Calculated properties

NiAs-type PtSb (P63/mmc); r2SCAN+rVV10; magnetic moment per atom 0.0 Bohr magnetons per atom
BaMgTa2O6 (Fm-3m); r2SCAN; V/N 13 Å³/atom
K4In14Bi9 (R3m); r2SCAN+rVV10; lowest optical phonon frequency 19 cm^-1; frequency of the highest optical mode at q = 0 neglecting LO–TO splitting 171 cm^-1; frequency of K vibrating in phase with its periodic images 52 cm^-1
BaPb2As2 (P-3m1); r2SCAN+rVV10; magnetic moment per atom 0.0 Bohr magnetons per atom
Li2CuP (F-43m); r2SCAN+rVV10; ρ 3.84 g cm⁻³; cohesive energy 3.28 eV atom⁻¹
LiHoS2 (R-3m), temperature: 300, carriers: holes, doping: 19; r2SCAN's bands with HSE06's correction to the gap (with spin-orbit coupling) (remark: 4f levels left out); theoretical SOC-corrected band gap 2.71 eV
RbPbCl3 (R3c); r2SCAN+rVV10; magnetic moment per atom 0.0 Bohr magnetons per atom
YAlGe (Cmcm); PBEsol; isochoric thermal pressure coefficient γV at 300 K calculated with PBEsol 3.22 MPa/K
ilmenite-type CaPbO3; a calculation of effective masses (r2SCAN on HSE06's structure, without spin-orbit coupling); average hole effective mass 4.52 m_e; conduction-band density of states effective mass 0.39 m_e; electron effective mass in the lightest direction 0.38 m_e; m*e along the heaviest axis 0.44 m_e; vertical energy gap from the conduction band edge to the next band up 2.61 eV; hole density-of-states effective mass 19.49 m_e
YCd2InS4 (R-3m); HSE06; V/N 26 Å³/atom
N-Nb2O5; r2SCAN; ρ 4.46 g cm⁻³; formation energy ΔEcp relative to the most competing phases -71 meV atom⁻¹; cohesive energy 6.75 eV atom⁻¹; vs experimental value: Nb2O5 (phase not stated): density = 4.55 g/cm³, cohesive energy = 6.85 eV per atom (atomization enthalpy at 298 K, from measured heats, thermochemical cycle)
Ti4CNF4 (P2/m); r2SCAN+rVV10; E_form -2.6 eV atom⁻¹
WO3 (Cmcm); r2SCAN; E_form -2.2 eV atom⁻¹; vs experimental value: WO3 (yellow, P21/c): formation enthalpy = -840 kJ/mol (298 K)
CsGaSbBr7 (Cm); r2SCAN+rVV10; E_form -1.1 eV atom⁻¹
KCuThTe3 (Cmcm); r2SCAN; ρ 5.89 g cm⁻³; formation energy ΔEcp relative to the most competing phases -26 meV atom⁻¹; cohesive energy 4.09 eV atom⁻¹
YSeCl (Pmmn); HSE06; theoretical Eg 3.2 eV
CsBaF3 (R3c); r2SCAN; ion-clamped dielectric constant 2.17; lowest optical phonon frequency at Γ 49 cm^-1; highest optical phonon frequency for q → 0 including the nonanalytic term 377 cm^-1
Pd6In2B (P4/mmm); r2SCAN; V/N 15 Å³/atom
NaZn2GaTe4 (I-42m); r2SCAN; optical dielectric constant calculated with r2SCAN 7.18
pyrochlore Nd2Ti2O7; r2SCAN; ρ 5.99 g cm⁻³; formation energy ΔEcp relative to the most competing phases 45 meV atom⁻¹; vs experimental value: Nd2Ti2O7 (P21/m): density = 5850 kg/m³
PbI2 (Pca21); r2SCAN+rVV10; V/N 40 Å³/atom; vs experimental value: PbI2 (R-3m): volume = 41.84 Å³/atom (diffraction)
ilmenite-type MgSnO3 (R-3); r2SCAN; ρ 5.62 g cm⁻³; formation energy ΔEcp relative to the most competing phases 9 meV atom⁻¹; cohesive energy 5.01 eV atom⁻¹
3C-GaP; HSE06 (remark: without LO-TO splitting); highest-frequency Γ mode without LO–TO splitting 362 cm^-1; vs experimental value: highest zone-centre phonon = 364.2 cm⁻¹ (far-infrared ellipsometry)
HoMgSn (I4/mmm); r2SCAN; V/N 25 Å³/atom